Calculated properties

Calculations on Al3PSb2 (space group Imm2) with MACE-MPA-0 (machine-learned potential) yield an energy of formation of -0.28 eV/atom.
With PET-OMat-S (machine-learned potential), we obtain for GePbS2Se2Sn2 (space group P4/mmm) (3 + 3 superlattice) a volume of 26.1 Å³/atom.
With r2SCAN+rVV10, we obtain for YNiC2 (space group Amm2) a volume of 12.0 Å³/atom.
Calculations on Ge4S2SeTe (space group Pm) (2 + 2 superlattice) with DFT-LDA (remark: doubtful: it includes the strain energy of another functional's geometry) yield an energy of formation of -0.18 eV/atom.
With MACE-MPA-0 (machine-learned potential), we obtain for Cd2TeSe (space group P3m1) an energy of formation of -0.55 eV/atom.
With GGA-PBEsol, we obtain for Al4CuNbRuTi (space group Pmm2) (1 + 1 superlattice) a density of states within about 0.4 eV of the Fermi level of 0.587 states/eV per atom.
Calculations on AgLi2Mg (space group P4/mmm) (1 + 1 superlattice) with GGA-PBE yield a density of 3.377 g/cm³, a mean distance to the nearest neighbour of 2.900 Å, a lattice constant a of 4.101 Å, a lattice constant c of 4.270 Å, a mean distance from Mg to its 8 nearest neighbours of 2.930 Å and a mean distance from Ag to its 8 nearest neighbours of 2.930 Å.
With PET-OMat-S+D3(BJ) (machine-learned potential), we obtain for Ga2In2SSe3 (space group P3m1) an energy of formation of -0.52 eV/atom.
Calculations on sederholmite (nickel monoselenide) with PET-OMat-S (machine-learned potential) yield a volume of 15.4 Å³/atom. Experimentally, it has a volume of 15.51 Å³/atom (diffraction).
Calculations on B2 caesium iodide with GW (G0W0 from LDA) yield a theoretical band gap of 5.76 eV. In experiments on CsI (Pm-3m), the band gap is 6.3 eV (B2 (CsCl-type)).
Calculations on Be4CdCu (space group F-43m) with SevenNet-0 (machine-learned potential) yield a bulk modulus of 136 GPa.
With PBE+D3(BJ), we obtain for a sheet of SSeZr (two layers, parallel, Se over Zr) (remark: doubtful) an ionization energy of 5.68 eV.
Calculations on GeSiW (space group I4mm) with PET-OMAD-S (machine-learned potential) yield an energy of formation of -0.22 eV/atom.
With GGA-PBEsol, we obtain for FePt2Ni (space group P4/mmm) a net moment of 1.20 μB/atom.
With GGA-PBEsol, we obtain for GaLiSSe (space group P2/m) (1 + 1 superlattice) an energy of formation of -0.85 eV/atom.
Calculations on a sheet of MoS2 (moly disulfide) (two layers, turned 180°, S over a hollow) with optB88-vdW yield an electron affinity of 4.42 eV.
With MACE-MPA-0 (machine-learned potential), we obtain for AlAs2P2Sb3 (space group Pm) (2 + 2 superlattice) a bulk modulus of 42 GPa.
With GGA-PBEsol, we obtain for SiSn (space group R-3m) a density of states within about 0.4 eV of the Fermi level of 0.227 states/eV per atom.
With GGA-PBE, we obtain for BrClLi2 (space group P-3m1) (3 + 3 superlattice) a volume of 19.0 Å³/atom.
With GGA-PBE, we obtain for a sheet of InSbSeTe2 a theoretical band gap of 0.53 eV.
With r2SCAN+D3(BJ), we obtain for a sheet of GaInO2 (two layers, turned 180°, O over a hollow) a binding energy of the two layers of 0.314 J/m².
Calculations on a sheet of Bi2Se2Te (two layers, turned 180°, Se over Se) with HSE06@PBE yield an electron affinity of 4.51 eV.
Calculations on a sheet of WSe2 (two layers, turned 180°, Se over Se) with rev-vdW-DF2 yield an ionization energy of 5.32 eV.
Calculations on AgCo2Pd (space group P-6m2) (4 + 4 superlattice) with PET-OMat-S (machine-learned potential) yield an energy of formation of 0.27 eV/atom.